Computed values

NiSi (nickel monosilicide) (space group P6₃/mmc) | LDA | lowest optical phonon at the zone centre (negative if imaginary): 187.3 cm⁻¹
MnNb₄ (space group I4/m), (001)-plane biaxial strain: +3%, cell clamped out of plane | r²SCAN+rVV10 | density of states within about 0.2 eV of the Fermi level: 0.912 states/eV per atom | energy relative to the unstrained cell: 36.62 meV/atom | mean in-plane stress, positive in tension: 11.12 GPa
Cu₂GeHgS₂Te₂ (space group C2) | PBEsol+D3(BJ) | volume: 22.7 Å³ per atom
CsN3 (space group P4/mmm) | LDA | volume: 20.3 Å³ per atom
tetragonal zircon BVO, +1.6% [100] uniaxial strain, lateral dimensions fixed | PBE0 (remark: without LO-TO splitting) | highest zone-center phonon frequency: 898 cm⁻¹ [experimental value: unstrained BiVO4 (I41/amd): highest zone-centre phonon 858 cm⁻¹ (Raman)]
Cu2ZnSiS4 (space group Pc), -0.75% biaxial strain in the (001) plane | r²SCAN+D4 | computed smallest direct gap: 2.234 eV [experimental value: unstrained Cu2ZnSiS4 (wurtz-stannite, Pmn21): smallest direct gap 3.39 eV (single crystal, E perpendicular to c, extrapolated to 0 K, piezoreflectance)]
GeIrSe₄ (space group P1̄) | LAK | density of states within about 0.4 eV of the Fermi level: 0.588 states/eV per atom
As₂BaNiTi (space group I4̄m2) | PET-OMat-S (machine-learned potential) | elastic constant C44: 33.25 GPa | Poisson's ratio (Hill average): 0.288 | longitudinal speed of sound in a polycrystal: 4.115 km/s | transverse speed of sound in a polycrystal: 2.246 km/s | elastic Debye temperature: 265.8 K
TaZn₄Zr (space group F4̄3m) | r2SCAN | volume: 15.5 Å³ per atom
ε-titanium monoxide | MN15-L | density of states within about 0.2 eV of the Fermi level: 0.089 states/eV per atom
BeCdGe₂P₄ (space group I4̄) | PBEsol | elastic Debye temperature: 417.8 K
AlAsGaIn₂N₃ (space group Cm) | rSCAN (remark: doubtful: it includes the strain energy of another functional's geometry) | formation energy: -0.33 eV per atom
HfS₃SeZr (space group Cm) | RPA@r²SCAN | formation energy: -1.74 eV per atom
Fe₃Ge (space group Pm3̄m), -1.6% (001) biaxial strain | PBEsol | lowest optical phonon at the zone centre (negative if imaginary): 173.2 cm⁻¹
MnPt5 (space group Cmmm), -1% biaxial strain in the (010) plane | HISS | volume: 15.0 Å³ per atom
HgTe₅Zn₄ (space group R3m), under 0.5 GPa | PBEsol | computed band gap: 0.46 eV